[GGA-PBE] GaScN2 (space group P3m1) (remark: without LO-TO splitting): highest Γ-point phonon frequency = 601 cm⁻¹
[r²SCAN] W2S3Se, sheet: electron affinity (EA) = 3.88 eV
[LDA] Ge2STe (space group Pm), +1.6% biaxial strain in the (001) plane: atomic volume = 24.2 Å^3/atom
[PBE+D3] SiO2 (silica) (space group C2): enthalpy of formation = -2.68 eV atom⁻¹ [observed: SiO2 (phase not stated): formation enthalpy = -910.7 kJ/mol (298 K)]
[SevenNet-l3i5 (machine-learned potential)] MgNi4Mn2Si (space group R-3m): compression modulus = 124 GPa
[PBE+D3(BJ)] AlBN2 (space group Amm2), at a pressure of 6 GPa: atomic volume = 9.6 Å^3/atom
[SCAN] CaB2PtO6 (space group R-3), +0.5% biaxial strain parallel to (10-10): elastic strain energy = 0.358 meV atom⁻¹, half-trace of the in-plane stress tensor (compression negative) = 1.150 GPa
[GW (G0W0 from PBE)] HfZrO4 (HZO) (space group I-4m2): calculated smallest valence-to-conduction band gap at the same k-point = 6.211 eV
[GGA-PBE] cubic antiperovskite Na3OI, -2.4% biaxial strain parallel to (001): ρ_calc = 3.413 g/cm³, mean nearest-neighbour distance = 2.523 Å, shortest bond length from Na to its first coordination sphere = 2.313 Å, maximum first-shell Na–neighbour separation r_max = 2.409 Å, strain perpendicular to the (001) plane = 1.694 %
[PET-OMat-S (machine-learned potential)] AlScIn2N4 (space group Pm): atomic volume = 14.3 Å^3/atom
[SCAN] ZrN (zirconium nitride) (space group P63/mmc), -0.5% biaxial strain parallel to (11-20): density of states within about 0.2 eV of the Fermi energy = 0.257 states/eV per atom, elastic strain energy = 1.187 meV atom⁻¹, half-trace of the in-plane stress tensor (compression negative) = -2.920 GPa
[GGA-PBE] AgKO (space group R3m): atomic volume = 20.5 Å^3/atom [observed: AgKO (I-4m2): volume = 22.34 Å³/atom (diffraction)]
[GGA-PBEsol] Cd4SSeTe2 (space group Pm): compression modulus = 47 GPa
[rev-vdW-DF2] BiGe2InTe5 (space group P3m1): enthalpy of formation = -0.17 eV atom⁻¹
[r²SCAN+rVV10] Sb2S3 (antimony trisulfide) (space group R-3m): atomic volume = 24.3 Å^3/atom [observed: Sb2S3 (Pnma): volume = 24.16 Å³/atom (diffraction)]
[GGA-PBEsol] KF (space group Fm-3m), +1% uniaxial strain along [001] (remark: doubtful): hole effective mass (harmonic mean over directions) = 2.687 mₑ